Computed values

crystal	symmetry	case	functional	remark	result	measured
Na2ScGaS4	I-4, No. 82	-	r2SCAN+D3(BJ)	without LO-TO splitting	highest zone-center phonon frequency 370 cm-1	-
Zr4Ge2CN	P-3m1, No. 164	-	PET-OMat-S (machine-learned potential)	-	elastic constant C44 100.8 GPa; Poisson's ratio (Hill average) 0.280; longitudinal speed of sound in a polycrystal 6.007 km/s; transverse speed of sound in a polycrystal 3.320 km/s; elastic Debye temperature 434.4 K	-
Pb3Sn2SeTe4	I4mm, No. 107	uniaxial strain ε = +2.4% along [100]	PET-OMAD-S (machine-learned potential)	-	volume 31.7 Å³/atom	-
RbHgP	P4/nmm, No. 129	-	optPBE-vdW	without LO-TO splitting	highest zone-center phonon frequency 208 cm-1	-
Nb2Pt	I4/mcm, No. 140	P = 9 GPa	r²SCAN	-	density of states within about 0.2 eV of the Fermi level 0.864 states/eV per atom	-
Ti3Rh2Pt	P4/mmm, No. 123	constrained to the Sc3Rh2Pt lattice	PBEsol	-	calculated band gap 0.00 eV	-
Hf3TiN	Pm-3m, No. 221	-	PBEsol	without LO-TO splitting	highest zone-center phonon frequency 548 cm-1	-
SnSiO4	I-4	at 10 GPa	GLLB-SC	-	calculated smallest direct gap 5.689 eV	-
ZnTe	R3m, No. 160	-	PBEsol	-	volume 27.9 Å³/atom	ZnTe (F-43m): volume = 28.22 Å³/atom (diffraction)
Mo2RhCo	Pmmm, No. 47	-	HSE06	-	density of states within about 0.2 eV of the Fermi level 0.402 states/eV per atom; mean Fermi velocity 6.979 10⁵ m/s	-
MgHg2Zn3S6	P3m1, No. 156	-	optPBE-vdW	-	formation energy -0.75 eV/atom	-
Ga3AlP2Sb2	Pmm2	-	LDA	doubtful: the gap is so narrow that the bands may be inverted	mean electron effective mass 0.15 m_e	-
LaAlGe	I4_1md, No. 109	-	HSE06	-	volume 23.3 Å³/atom	volume = 23.23 Å³/atom (diffraction)
Nb2CrMn	Fm-3m	on the lattice of Nb2CrRu	vdW-DF-C09	-	density of states within about 0.2 eV of the Fermi level 0.822 states/eV per atom; largest spin moment on one atom 0.000 μB	-
Al2VAsO8	F-43m, No. 216	-	r²SCAN	-	hole mass (harmonic mean over directions) 1.597 m_e; highest zone-centre vibration of the computed cell 1016 cm⁻¹; energy of mixing from AlVO4 and AlAsO4 in the Fd-3m structure 1.765 meV/atom	-
ScLiO2	P6_3/mmc, No. 194	-	r²SCAN	without LO-TO splitting	highest zone-center phonon frequency 931 cm-1	-
PbHgSeTe	P-6m2	-	optB88-vdW	-	volume 40.3 Å³/atom	-
Cd2GeSiAs4	I-4, No. 82	-	HSE06	-	formation energy -0.18 eV/atom	-
rutile SnO2	P42/mnm	+1% biaxial strain in the (100) plane	LDA	without LO-TO splitting	highest zone-center phonon frequency 739 cm-1	unstrained SnO2 (rutile, P42/mnm): highest zone-centre phonon = 779.5 cm⁻¹ (powder, 80 K, Raman spectroscopy)
Ta4ZnGeC2	P-6m2, No. 187	-	r²SCAN	-	resistivity from phonons at 300 K (in the basal plane) 61.81 μΩ cm; resistivity from phonons at 300 K (along c) 65.55 μΩ cm; electron-phonon coupling constant λ 0.554; electrons' mean free path at 300 K 4.293 nm	-
GeS2	P3_121, No. 152	biaxial ε∥ = +1.5%, (0001) plane	CHGNet 0.3.0 (machine-learned potential)	-	lowest optical phonon at the zone centre (negative if imaginary) 36.40 cm⁻¹	-
BeZnGe2As4	I-4, No. 82	-	PBEsol	-	hole mass (harmonic mean over directions) 0.124 m_e; shear modulus (Hill average) 46.17 GPa; Young's modulus (Hill average) 114.1 GPa; highest zone-centre vibration of the computed cell 517.2 cm⁻¹; energy of mixing from ZnGeAs2 and BeGeAs2 in the I-42d structure 8.747 meV/atom; Poisson's ratio (Hill average) 0.235	-
SnS2	Pnnm	-	vdW-DF-C09	doubtful: it relaxed to a cell whose proportions differ from the given one's by over 8%	volume 24.6 Å³/atom	-
Mg2Sc2Ni	Fmmm, No. 69	-	MACE-MPA-0 (machine-learned potential)	-	volume 20.4 Å³/atom	-
CaIrNiP2	I-4m2, No. 119	-	HSE06	-	lowest optical phonon at the zone centre (negative if imaginary) 88.34 cm⁻¹	-
Mn5Ge	P-3m1, No. 164	-	optPBE-vdW	doubtful	volume 11.8 Å³/atom	-
Rh2CdZn3	Cmmm, No. 65	-	r²SCAN	-	lattice constant a 4.065 Å; lattice constant b 12.11 Å; lattice constant c 3.520 Å; density 9.860 g/cm³; mean distance to the nearest neighbour 2.622 Å	-
La2MnCo3Ge4	C222, No. 21	-	HSEsol	-	net magnetic moment 0.97 μB/atom	-
PtAu	R-3m	-	PBEsol	-	formation energy 0.03 eV/atom	-
Hf6CuAg5	Cmm2, No. 35	-	N12	-	formation energy -0.07 eV/atom	-
Sc4Ir2Cu	R-3m, No. 166	-	r²SCAN	-	resistivity from phonons at 300 K (in the basal plane) 21.58 μΩ cm; resistivity from phonons at 300 K (along c) 24.70 μΩ cm; electron-phonon coupling constant λ 0.331; electrons' mean free path at 300 K 6.213 nm	-
Ti3VCN3	P4mm	-	optB88-vdW	-	density of states within about 0.2 eV of the Fermi level 0.520 states/eV per atom	-